CuAu-I-type MnIr: calculated and measured properties

Volume: expt.: 13.53 Å³/atom (diffraction) | calculated: SevenNet-l3i5 (machine-learned potential) 12.98 Å³/atom; r2SCAN meta-GGA 13.55 Å³/atom; DFT (PBEsol) 12.64 Å³/atom; HSE06 hybrid DFT 14.46 Å³/atom; DFT-LDA 12.25 Å³/atom; mBEEF 13.07 Å³/atom; DFT (PBE) 13.25 Å³/atom; MACE-MPA-0 (machine-learned potential) 13.65 Å³/atom; PET-OMat-S (machine-learned potential) 13.27 Å³/atom
Lattice constant a: expt.: 2.726 Å (diffraction) | calculated: DFT (PBE) 2.71 Å; r2SCAN meta-GGA 2.762 Å
Lattice constant c: expt.: 3.643 Å (diffraction) | calculated: DFT (PBE) 3.61 Å; r2SCAN meta-GGA 3.582 Å